Calculated properties

crystal	space group	case	functional	remark	result	observed
15R-ZnS	-	Ag-for-Zn substitution (site 4 of 5), 1 in 15	DFT-HSE06	doubtful: a missing or small moment may come from starting with too little spin, or none	computed widest DOS gap near the Fermi level EF 2.968 eV; computed occupied-unoccupied gap 0.000 eV	undoped ZnS (phase not stated): band gap 3.66 eV (300 K)
Al2TiO5	Cmc21	Zn substituting for Al (site 1 of 2), 1 in 12	DFT-HSE06	-	computed widest DOS gap near the Fermi level EF 3.536 eV; computed occupied-unoccupied gap 1.143 eV; total spin moment ms of the cell 1 Bohr magnetons; maximum local spin moment 0.246 Bohr magnetons	-
NdTlMo2O8	P4/nnc, No. 126	vanadium-for-Mo substitution, 1 in 4	DFT-HSE06	doubtful	computed widest DOS gap near the Fermi level EF 3.902 eV	-
Pb7S3Se4	C2/m, No. 12	-	DFT (LDA)	-	computed widest DOS gap near the Fermi level EF 0.232 eV; computed occupied-unoccupied gap 0.232 eV	-
W2Mo2S5Te3	P3m1, No. 156	-	HSEsol	-	computed widest DOS gap near the Fermi level EF 0.441 eV; computed occupied-unoccupied gap 0.441 eV	-
Cu2GaAlO4	Imm2, No. 44	-	vdW-DF3-opt1	-	computed widest DOS gap near the Fermi level EF 1.506 eV; computed occupied-unoccupied gap 1.506 eV	CuAl0.5Ga0.5O2 (alloy, R-3m): band gap 2.84 eV (optical absorption)
sillimanite (Al2SiO5)	Pnma, No. 62	Ni-for-Al substitution (6-fold site), 1 in 8	HISS	doubtful	computed widest DOS gap near the Fermi level EF 2.954 eV	undoped Al2SiO5 (Pnma): band gap 9.1 eV (single crystal, XPS valence edge plus core-level electron energy loss onset)
β-Mg2SiO4	-	Bi-for-Mg substitution (site 1 of 3), 1 in 8	DFT-PBEsol	-	computed widest DOS gap near the Fermi level EF 2.175 eV; computed occupied-unoccupied gap 0.450 eV	undoped Mg2SiO4 (forsterite, Pnma): band gap 8.8 eV
WMoSe3Te	P-6m2, No. 187	neutral Se vacancy (site 1 of 3), 48-atom cell	DFT-HSE06	-	computed widest DOS gap near the Fermi level EF 0.280 eV; computed occupied-unoccupied gap 0.280 eV	-
Ga3AlSb4	C2221, No. 20	Pb-for-Al substitution, 1 in 4	DFT-r2SCAN	-	computed widest DOS gap near the Fermi level EF 0.245 eV; computed occupied-unoccupied gap 0.000 eV	-
YVO3	Pnma	-	DFT-HSE06	-	computed widest DOS gap near the Fermi level EF 2.371 eV; computed occupied-unoccupied gap 2.371 eV; maximum local spin moment 1.850 Bohr magnetons	band gap 1.7 eV (perovskite, single crystal, RIXS at O K edge), ordered moment 1.72 μB (low-temperature perovskite phase (below 75 K), single crystal, for V, neutron diffraction magnetic refinement)
thortveitite (Sc2Si2O7)	-	K-for-Sc substitution, 1 in 6	DFT-HSE06	-	computed widest DOS gap near the Fermi level EF 5.359 eV; computed occupied-unoccupied gap 0.611 eV; total spin moment ms of the cell 2 Bohr magnetons; maximum local spin moment 0.309 Bohr magnetons	-